Computed values

[DFT-r2SCAN] antiperovskite Fe3RhN (space group Pm-3m): magnetic moment = 1.92 μ_B/atom; vs experiment: saturation moment per atom = 1.66 μB (powder, saturation magnetisation)
[DFT-r2SCAN] BiGe4Te5 (space group R-3m): magnetic moment = 0.00 μ_B/atom
[r2SCANh] Ga4GeSb2Se (space group I-42m): magnetic moment = 0.00 μ_B/atom
[DFT-r2SCAN] Ga5Ru6Ge (space group P-3m1): magnetic moment = 0.00 μ_B/atom